Computed values

When Cs₇Na₅Se₄ (space group F-43m) is calculated with PBE, the V/N is 63.1 A^3/atom. We ran r2SCAN linear response, mean field on alpha-Fe₂O₃ (transition: Néel) and found that its Néel temperature in the mean-field approximation (linear response) is 1304 K. When CoCl₂ (space group P4₂/nmc) is calculated with r2SCAN, the computed min. direct gap is 1.91 eV. Measurements on CoCl2 (R-3m) find an optical gap of 3.35 eV (single crystal, charge-transfer absorption edge). When Zr₂CAs (space group P6₃/mmc) is calculated with r2SCAN, the V/N is 16.5 A^3/atom. When TaFe₃B₂ (space group P6/mmm) is calculated with PBE, the density ρ is 10.24 g/cc, the energy relative to competing phases is 104 meV/atom, the cohesion energy is 6.26 eV atom⁻¹ and the N(E_F) is 0.71 per eV per atom. We ran r2SCAN on Ba₄Zn₂Fe₂O₉ (space group C2) and found that its maximum altermagnetic spin splitting is 0.38 eV, its average altermagnetic spin splitting is 0.084 eV and its energy of the lowest non-altermagnetic order relative to the lowest altermagnetic order is 0.5 meV per magnetic atom. When tetragonal LaBiOS₂ is calculated with HSE06+D3, the magnetic moment per atom is 0.00 μB per atom. When Na₂RuOsO₆ (space group P2₁/c) is calculated with r2SCAN, the V/N is 10.7 A^3/atom. When tetragonal CuCr₂O₄ (space group I4₁/amd) is calculated with r2SCAN+U, the largest atomic magnetic moment is 2.40 Bohr magnetons. Experiment gives it an ordered moment of 2.61 μB (for Cr, the total of its ferrimagnetic and antiferromagnetic components, at 2 K, by neutron diffraction, on a powder). When BiFeSiO₅ (space group C2/c) is calculated with r2SCAN, the V/N is 11.9 A^3/atom. We ran r2SCAN on Ba₂Ca₃Bi₃O₁₂ (space group P-62m) and found that its V/N is 15.2 A^3/atom. We ran r2SCAN on Pd₂As (space group Imm2) (non-spin-polarized) and found that its density ρ is 9.75 g/cc, its cohesion energy is 4.04 eV atom⁻¹ and its N(E_F) is 0.346 per eV per atom. Measurements on Pd2As (palladoarsenide, P2/m) find a density of 10.54 g/cm³ (X-ray density).